Crystal, Symmetry, Functional, Result, measured
Li5B6C6, P-31m, r2SCAN meta-GGA, E_form -0.35 eV per atom, -
delafossite AgScO2, R-3m, DD-r²SCANH with spin-orbit coupling, calculated bandgap energy 3.99 eV, "optical gap 3.8 eV (powder, diffuse reflectance)"
La4Sc3AlO12, P-1, "r²SCAN, of the electrons alone, at long wavelengths", refractive index anisotropy (Δn) 0.042; refractive index (RI) 2.141, -
Lu2Th3Sn3B, P63/mcm, r2SCAN meta-GGA, crystal density 9.79 g/cm³; energy above the convex hull of competing phases 10 meV/atom; crystal binding energy relative to isolated atoms 5.38 eV per atom; density of states at the Fermi level 0.67 per eV per atom, -
SrSc2Se4, P2/m, Boltzmann equation in r²SCAN+rVV10, "fractional contribution of intermode tunnelling to κph at room temperature from the phonon Boltzmann equation in r2SCAN 3.07 %; ratio of maximum to minimum directional lattice thermal conductivity at room temperature from the Boltzmann transport equation with the r2SCAN functional 2.04; minimum principal component of κph(300 K) from the BTE at the r²SCAN level 2.76 W/(m K); r2SCAN+vdW average phonon linewidth-to-frequency ratio at room temperature 1.5 %; average κ_lat (r2SCAN+vdW, 300 K) 4.3 W/(m K)", -
CsTa2RuTe2Se, P21/m, r2SCAN meta-GGA, "intraband plasma frequency for a-axis polarisation 0.32 eV; b-axis plasma frequency 2.55 eV; Drude plasma frequency for E ∥ c 0.22 eV; maximum-to-median ratio of the three plasma frequency components, calculated with r2SCAN 7.1", -
Dy4MgAl3B16 (100), Pmm2, r2SCAN meta-GGA, surface energy per unit area 2.33 J/m2, -
GdFeNi4, Pmma, r2SCAN meta-GGA, largest site-resolved magnetic moment 7.15 μB; saturation magnetic polarisation Js 0.39 T; absolute DOS spin polarization at EF 50 %; energy by which FM order is favored over the best competing order -31 meV per magnetic atom, GdFeNi4 (P6/mmm): saturation moment per atom 0.542 μB
phenakite-type Be2GeO4, -, "r²SCAN, from the elastic constants", longitudinal sound velocity vl (polycrystalline average) 8.66 km/s; vt (polycrystal) 4.74 km/s; ΘD (elastic) 742 K, -
Mo4SiO8, F-43m, HSE06 hybrid DFT, calculated bandgap energy 1.75 eV, -
MgNi3O7, P-1, r2SCAN meta-GGA, crystal density 5.24 g/cm³; energy above the convex hull of competing phases 142 meV/atom; crystal binding energy relative to isolated atoms 4.39 eV per atom; density of states at the Fermi level 0.11 per eV per atom, -
Mn3GeO8, Cmmm, Slack's formula on r²SCAN's elastic constants, lattice thermal conductivity at room temperature from the Slack model 20.5 W/(m K), -